Calculated properties

HSE06@PBE predicts that orthorhombic Ga2AlAs3 in Imm2 ((001) in-plane biaxial strain of +1.5%) has a theoretical min. direct gap of 1.449 eV.
DFT (PBEsol) gives trigonal Ta3Mo2CrN6 in P3m1 ((0001) in-plane biaxial strain of +1%) a mean density of states in a window of roughly ±0.4 eV centred on E_F of 0.448 states/eV per atom, an E_strain of 4.102 meV atom⁻¹ and a ⟨σ_∥⟩ (tension positive) of 7.057 GPa.
HSE06@PBE predicts that orthorhombic Sn2GeSiO8 in Pmmm has a theoretical min. direct gap of 2.719 eV.
MACE-MPA-0 (machine-learned potential) gives hexagonal BaCaMn2O6 in P-6m2 (remark: not the ground state; without LO-TO splitting) a highest-frequency Γ mode without LO–TO splitting of 663 1/cm.
PBE+D3(BJ) gives trigonal ordered HfS0.5Se1.5 in P3m1 ((0001) in-plane biaxial strain of -1.5%) a lattice parameter a of 3.636 Å, a cell parameter along the c axis of 12.08 Å, a ρ_calc of 7.512 g cm⁻³, an avg. NN distance r_NN of 2.615 Å, a shortest Hf nearest-neighbour distance of 2.533 Å and a distance from hafnium to the furthest atom in its first coordination sphere of 2.667 Å.
PBEsol+U gives tetragonal KLaSn2O6 in P4/mmm an elastic stiffness constant C33 of 300.6 GPa, an elastic stiffness constant C44 of 76.92 GPa, a ν_H of 0.264, an isotropic aggregate V_P of 6.573 km/s, a shear sound speed (polycrystalline) of 3.720 km/s and a Debye temperature from elastic constants of 519.0 K.
DFT (PBEsol) gives cubic NbWCo4 in F-43m (uniaxial strain ε = -3% along [001]) a volume per atom of 11.8 Å^3/atom.
r2SCAN meta-GGA gives orthorhombic GeHfO3 in Amm2 an E_f of -2.62 eV atom⁻¹.
DFT-LDA gives orthorhombic Pt5Ni3 in Cmm2 a total magnetic moment per atom of 0.38 μB per atom.
DFT-LDA predicts that tetragonal PbSnSeTe in P4/mmm ((001) in-plane biaxial strain of +1.5%) has an E_strain of 5.756 meV atom⁻¹ and a ⟨σ_∥⟩ (tension positive) of 2.030 GPa.
DFT (PBEsol) predicts that a 2D sheet of Cu2WS4 (+4% in-plane biaxial strain) has a VBM depth below vacuum of 5.77 eV.
DFT-LDA gives Bi2RuAlO6 in Fm-3m (at 8 GPa) (remark: doubtful) a total magnetic moment per atom of 0.00 μB per atom.
DFT (PBE) gives t-HfO2 an electron band mass of 0.82 m0.
r2SCAN meta-GGA predicts that orthorhombic WMoO5 in Amm2 ((001) in-plane biaxial strain of +2.4%) has a lattice parameter a of 3.881 Å, a unit-cell edge length b of 3.826 Å, a cell parameter along the c axis of 12.87 Å, a ρ_calc of 6.255 g cm⁻³, an avg. NN distance r_NN of 1.919 Å and a shortest O nearest-neighbour distance of 1.831 Å.
DFT (PBEsol) gives orthorhombic TaVN2 in Imm2 (uniaxial strain ε = -3% along [010]) an E_strain of 23.85 meV atom⁻¹ and a stress along the uniaxial loading direction (positive for tension) of -26.70 GPa.
MACE-MPA-0 (machine-learned potential) gives orthorhombic Pb2ZrSnO6 in Amm2 ((100) in-plane biaxial strain of -3%) an E_strain of 21.50 meV atom⁻¹ and a ⟨σ_∥⟩ (tension positive) of -8.426 GPa.
DFT (PBEsol) gives M'-LuTaO4 in P2/c a harmonic mean of the directional hole effective masses of 1.915 m0.
PET-MAD-S 1.6+D3(BJ) (machine-learned potential) predicts that rhombohedral Sb2Te3 in R-3m ((0001) in-plane biaxial strain of +0.5%) has a volume per atom of 33.0 Å^3/atom. Measurements on unstrained Sb2Te3 (R-3m) find a volume of 31.24 Å³/atom (diffraction).
PET-OMAD-S+D3(BJ) (machine-learned potential) predicts that 3R-WS2 in R3m (-1.2% biaxial strain in the (0001) plane) has an E_strain of 5.026 meV atom⁻¹ and a ⟨σ_∥⟩ (tension positive) of -4.161 GPa.
DFT (PBEsol) predicts that Ba3Ti2SnO9 in Cmm2 has an E_f of -2.89 eV atom⁻¹.
DFT (PBEsol) predicts that trigonal Ba3Si6N2O12 in P-3 (uniaxial strain ε = -2% along [1-100]) has a theoretical band-gap energy of 4.66 eV. In experiments on unstrained Ba3Si6N2O12 (P-3), the optical gap is 5.25 eV (powder, Tauc plot with exponent 1/2, diffuse reflectance).
DFT (PBEsol) predicts that paraelectric LiTaO3 (uniaxial strain ε = -0.75% along [1-100]) (remark: without LO-TO splitting) has a highest-frequency Γ mode without LO–TO splitting of 906 1/cm.
r2SCAN+D3(BJ) gives rhombohedral Mg2CaHgO4 in R3m (15 GPa) (remark: doubtful) a harmonic mean of the directional hole effective masses of 2.035 m0.
SevenNet-0 (machine-learned potential) predicts that hexagonal LiNbS2 in P-6m2 has a volume per atom of 16.0 Å^3/atom. Experimentally, LiNbS2 (P63/mmc) has a volume of 15.49 Å³/atom (diffraction).